We ran r²SCAN on MgHfF6 (Fm-3m, #225) and found that its volume is 15.7 Å³ per atom.
When InAlTe3 (Cc, #9) is calculated with HSE06, the volume is 35.0 Å³ per atom.
We ran r²SCAN on Pt3S2 (R32, #155) and found that its volume is 17.1 Å³ per atom.
We ran HSE06 on KCuZrS3 (Cmcm, #63) and found that its volume is 21.8 Å³ per atom.
When Ge2As2Te5 (P-3m1, #164) is calculated with r2SCAN+D4, the volume is 27.4 Å³ per atom.
When Li3YS3 (R-3) is calculated with r²SCAN, the volume is 19.3 Å³ per atom.
When Ag2MgSiSeS3 (Cm) is calculated with r²SCAN, the volume is 22.5 Å³ per atom.
When Y2SiTe (R-3m) is calculated with r²SCAN, the volume is 27.6 Å³ per atom.
We ran PBEsol on Sc6Mg2N (Fm-3m) and found that its volume is 20.6 Å³ per atom.
We ran r²SCAN on Ba2Zn7F18 (P-1, #2) and found that its volume is 12.6 Å³ per atom. In the lab, it shows a volume of 12.68 Å³/atom (diffraction).
When YbC6 (P63/mmc, #194) is calculated with r²SCAN, the volume is 10.2 Å³ per atom.
When CuInTeS (I212121) is calculated with r²SCAN, the volume is 25.5 Å³ per atom.
We ran r2SCAN+rVV10 on Ag3HgBr3 (C2/m, #12) and found that its volume is 26.9 Å³ per atom.
When Ni15Zn4Sb (P4/mmm, #123) is calculated with r²SCAN, the volume is 11.3 Å³ per atom.
When rock-salt BaO is calculated with r2SCANh, the volume is 21.2 Å³ per atom.
We ran r²SCAN on ordered Sr0.5Ca0.5Zn (Pmc21, #26) and found that its volume is 29.0 Å³ per atom.
When Li2GeTe3 (Cmc21, #36) is calculated with r2SCAN+rVV10, the volume is 30.1 Å³ per atom.
We ran r2SCAN+U on trirutile CoTa2O6 and found that its volume is 11.5 Å³ per atom. In experiments on it, the volume is 11.43 Å³/atom (diffraction).
We ran HSE06 on GaAl2P3 (Imm2) and found that its volume is 20.5 Å³ per atom.
When In5As3S3 (Pmm2, #25) is calculated with r2SCAN+rVV10, the volume is 28.0 Å³ per atom.
We ran r2SCAN+rVV10 on BaLaCuTe3 (Pnma, #62) and found that its volume is 33.2 Å³ per atom. Experimentally, BaLaCuTe3 (Pnma) has a volume of 32.60 Å³/atom (diffraction).
When PdV2O6 (P-1) is calculated with r2SCAN+U, the volume is 13.8 Å³ per atom.
When two-layer pseudowollastonite (CaSiO3) (C2/c, #15) is calculated with r²SCAN, the volume is 13.2 Å³ per atom. Experiment gives it a volume of 13.27 Å³/atom (diffraction).
We ran r2SCAN+rVV10 on ZnTe (F-43m) and found that its volume is 28.1 Å³ per atom. In the lab, ZnTe (F-43m) shows a volume of 28.22 Å³/atom (diffraction).
We ran r²SCAN on CuMg2InSe4 (I-42m, #121) and found that its volume is 25.4 Å³ per atom.
When Sr3Ga3TaSi2O14 (P321, #150) is calculated with HSE06, the volume is 13.3 Å³ per atom. Experiment gives it a volume of 13.15 Å³/atom (diffraction).
We ran r²SCAN on stannite Ag2CdGeSe4 and found that its volume is 26.4 Å³ per atom.
When ZrNbSb (Pnma) is calculated with r²SCAN, the volume is 21.0 Å³ per atom.
We ran r²SCAN on MnFeAl (P-3m1, #164) (no spin) and found that its volume is 11.1 Å³ per atom.
When Sr5Cr2N7 (P-1, #2) is calculated with r²SCAN, the volume is 16.2 Å³ per atom.
We ran r²SCAN on Ag3Cd (I4/mmm, #139) and found that its volume is 17.9 Å³ per atom.
We ran r²SCAN on Fe5Pd (Cmmm, #65) and found that its volume is 12.5 Å³ per atom.